DFT results

DFT-r2SCAN gives chalcopyrite MgSiAs2 [I-42d] a lattice constant a of 5.911 Å, a lattice constant c of 10.70 Å, a density of 3.593 g/cm³, a mean distance to the nearest neighbour of 2.424 Å and a shortest distance between two atoms of 2.360 Å. In the lab, it shows a = 5.908, c = 10.6 Å.
PBEsol+D3(BJ) predicts that a neutral Cd vacancy in CdTe [P3m1] (36-atom cell) (remark: doubtful) has a net spin moment of the cell of 0.003 μB.
rev-vdW-DF2 predicts that a 2D sheet of Sn$_3$V$_2$O$_8$ [C2] (1 layer) has an ionization energy of 5.79 eV.
DFT-PBEsol predicts that a (010)-oriented Ti$_2$PtNiSi$_2$ surface [P2$_1$/m] (5.6 Å film) has a mean distance to the nearest neighbour of 2.378 Å, a distance between the film's outermost nuclei of 4.009 Å and a shortest distance between two atoms of 2.164 Å.
PBE+D3(BJ) gives SnCl4 [P2/c] an energy of formation of -1.02 eV/atom.
rev-vdW-DF2 predicts that PbSnO$_2$ [P2$_1$/m] has a theoretical band gap of 0.59 eV.
DFT-r2SCAN gives CdIn$_6$As$_4$Sb$_3$ [P1] (close pair) an interaction energy of the pair (negative for attraction) of 0.124 eV.
DFT-PBE predicts that a neutral Te interstitial in ZrTe2 [P-3m1] (27-atom cell) has a density of states within about 0.4 eV of the Fermi level of 0.466 states/eV per atom.
DFT-PBE gives a (100)-oriented beta-Ga$_2$O$_3$ surface (6.1 Å film) an electron affinity of 4.98 eV. When the (100) surface of Ga2O3 (C2/m) is measured, the electron affinity is 4 eV (single crystal, (100) face, photoemission spectroscopy).
DFT-r2SCAN gives AlIn$_2$GaPAs$_3$ [Pm] (remark: doubtful: it includes the strain energy of another functional's geometry) an energy of formation of -0.46 eV/atom.
DFT (LDA) gives substitutional Sb on the Si site (site 4 of 5) in ordered Sn$_{0.375}$Si$_{0.625}$ [R3m] (under +1.6% of biaxial strain in the (0001) plane, 1 in 20) a density of states within about 0.4 eV of the Fermi level of 0.111 states/eV per atom.
DFT-PBE gives substitutional Ga on the Ni site (site 1 of 2) in PtNi$_3$Al$_4$ [P4/mmm] (1 in 12) a density of states within about 0.4 eV of the Fermi level of 0.346 states/eV per atom.
DFT-PBEsol predicts that a neutral W vacancy defect in a sheet of WS$_2$ (36-atom cell) has an ionization energy of 5.57 eV.
PBE+D3 gives neutral antisite Ge on the Al sublattice in LaAl$_2$Ge$_2$ [P$\bar{3}$m1] (under -1.5% of biaxial strain in the (0001) plane, 45-atom cell, from the pure elements) (remark: doubtful: it includes the strain energy of another functional's geometry) a defect formation energy of 0.75 eV.
rSCAN predicts that a 2D sheet of CdCl$_2$ [R$\bar{3}$m] (3 layers) has an ionization energy of 8.42 eV.
LAK gives monoclinic NiP$_2$ (remark: doubtful: the k-points may have missed a band edge, or a crossing of bands) a theoretical band gap of 0.75 eV. In the lab, it shows a band gap of 0.5 eV (monoclinic, polycrystal, thermal gap, extrapolated to 0 K, resistivity versus temperature).